First-principles data

r2SCAN+rVV10 predicts that ordered Mg0.5Zn0.5Po (#122) has a Zn quadrupolar coupling magnitude of 0.616 MHz, a maximum zinc nuclear quadrupole resonance (NQR) frequency of 0.185 MHz, an EFG tensor eigenvalue Vzz for Po of -23.4 ×10²¹ V/m² and a ηQ(Po) of 0.96.
r2SCAN+rVV10 gives GaPH4Cl4 (#88) a dNN(P–H) of 1.39 Å and a dNN(Ga–Cl) of 2.18 Å.
r2SCAN+rVV10 predicts that Fr2NbSCl5 (#107) has an energy above the hull (EAH) of 0.0 meV atom⁻¹, a ρ_calc of 4.45 g/cm³ and an energy of formation including the spin-orbit interaction of -1.905 eV per atom.
r2SCAN gives Sc7Rh2S2 (#44) an interband ε2 at 0.5 eV of 58, an interband ε2 at 0.75 eV of 45, an interband ε2 at 1 eV of 35, an interband ε2 at 1.25 eV of 28, an interband ε2 at 1.5 eV of 20 and an interband ε2 at 2 eV of 12.
r2SCAN+rVV10 gives portlandite (calcium hydroxide) an EFG tensor eigenvalue Vzz for Ca of 2.30 ×10²¹ V/m², a ηQ(Ca) of 0.00, a Ca quadrupolar coupling magnitude of 2.27 MHz, a maximum calcium nuclear quadrupole resonance (NQR) frequency of 0.487 MHz, an EFG tensor eigenvalue Vzz for O of 12.8 ×10²¹ V/m² and a ηQ(O) of 0.00. In experiments on it, the quadrupole coupling is 2.56 MHz (for Ca, for ⁴³Ca, by solid-state nuclear magnetic resonance, on a powder).
r2SCAN+rVV10 gives RbAgSe (#187) a density of states effective mass for electrons of 0.13 m0, an effective conduction band density of states (300 K) of 1.1e+18 cm^-3, a splitting between the lowest and second-lowest conduction bands of 2.79 eV, a valence-band hole effective mass of 0.46 m0, a hole density-of-states effective mass of 1.3 m0 and an effective DOS Nv (T = 300 K) of 3.7e+19 cm^-3.
r2SCAN gives Hf6C (P-31m) an average imaginary part of the interband relative permittivity (800–2500 nm) of 33.
r2SCAN gives LiCuGa2S4 (#82) a Cu 3d PDOS per atom integrated over occupied states of 9.8, a DOS-weighted average of E − E_VBM over occupied Cu 3d states of -1.17 eV, a Ga 4s PDOS per atom integrated over occupied states of 1.0, a DOS-weighted average of E − E_VBM over occupied Ga 4s states of -8.17 eV, a Ga 4p PDOS per atom integrated over occupied states of 1.7 and a S 3p PDOS per atom integrated over occupied states of 4.8.
r2SCAN gives Cu3Au4Ga (#51) an unscreened Drude plasma frequency ħω_p of 7.33 eV, a lowest bare plasma energy over all polarisations of 7.00 eV, a negative of the ratio of the real to the imaginary part of the permittivity at 633 nm of 1.8, a solar absorptance of an opaque sample of 22 %, a luminous transmittance T_lum for a 10 nm thin film of 41 % and a bandwidth of hyperbolic dispersion of 0.00 eV.
r2SCAN+rVV10 predicts that AgAl2Se4 (#82) has an EFG tensor eigenvalue Vzz for Ag of 0.94 ×10²¹ V/m², a ηQ(Ag) of 0.00, an EFG tensor eigenvalue Vzz for Se of -9.46 ×10²¹ V/m² and a ηQ(Se) of 0.27.
r2SCAN gives HfZr12Al3 (#123) a Hf 5d PDOS per atom integrated over occupied states of 2.9, an occupied Hf 5d band center relative to the Fermi level of -1.46 eV, a Zr 4d PDOS per atom integrated over occupied states of 3.1, an occupied Zr 4d band center relative to the Fermi level of -1.50 eV, an Al 3p PDOS per atom integrated over occupied states of 2.4 and an occupied Al 3p band center relative to the Fermi level of -2.26 eV.
r2SCAN+rVV10 gives C12H10Cl2CuN2O5 (P-1) a dNN(H–O) of 0.97 Å, a dNN(H–C) of 1.08 Å, a dNN(C–O) of 1.22 Å, a dNN(N–C) of 1.33 Å, a distance between nearest carbon atoms of 1.38 Å and a dNN(N–Cu) of 2.01 Å.